First-principles data

## Cu2Al3 in P-3m1, -1% uniaxial strain along [11-20]
HSE06 results
wavenumber of the lowest-lying optical phonon at the Brillouin zone centre (negative if imaginary): 121.9 cm^-1

## cesium beryllium antimonide Cs4BeSb2 in R-3m
HSE06 results
calculated E_gap: 1.62 eV

## potassium bismuth oxide KBiO2 in C2/c
revM06 results
calculated minimum direct energy gap: 4.483 eV

## Nb3Au intermetallic in Pm-3n, under biaxial strain of -1.5% in the (111) plane
OFR2 results
cell volume per atom: 17.2 A^3/atom
expt.: unstrained Nb3Au (Pm-3n): volume = 17.56 Å³/atom (diffraction)

## PtPdSe4 in P21/c, +4.5% biaxial strain in the (001) plane
HSE06 results
calculated E_gap: 0.00 eV

## hafnium tantalum carbide Hf3TaC4 in Cmmm
MACE-MPA-0 (machine-learned potential) results
wavenumber of the lowest-lying optical phonon at the Brillouin zone centre (negative if imaginary): 108.2 cm^-1

## ZrGeO4 in Cmmm, ε_[100] = -0.75%, uniaxial
r²SCAN results
calculated E_gap: 1.98 eV

## MgZrIrGa intermetallic in F-43m
LDA results
direction-averaged hole mass m_h (harmonic mean): 0.534 m0

## AgF2H in P6_3/mmc, strained +3% in shear between [1-100] and [0001]
rev-vdW-DF2 results
shear stress: 0.124 GPa

## MgNbPt2 in P4/mmm
r²SCAN-L results
remark: doubtful
electronic DOS in a window of about ±0.2 eV centered on the Fermi energy: 0.435 states/eV per atom
average Fermi velocity: 5.538 10⁵ m/s

## silver tin antimonide AgSnSb in F-43m, +2.25% [001] uniaxial strain, lateral dimensions fixed
LDA (VWN) results
calculated E_gap: 0.00 eV

## In4AlAs2Bi3 in Imm2
r²SCAN results
ΔE_f: -0.17 eV atom⁻¹

## Ca4N2HI in R-3m
HLE16 results
calculated minimum direct energy gap: 3.141 eV

## ordered AgInSe0.5S0.5Te in C2
r²SCAN+D3(BJ) results
remark: doubtful: it includes the strain energy of another functional's geometry
ΔE_f: -0.42 eV atom⁻¹

## Zr2TiTe2 in Cmcm
BEEF-vdW results
ΔE_f: -0.61 eV atom⁻¹

## GdTaO4 in P2/c, +3% shear strain between [010] and [100]
HSE06 results
remark: without LO-TO splitting
maximum zone-center phonon frequency (no LO-TO splitting): 821 cm^-1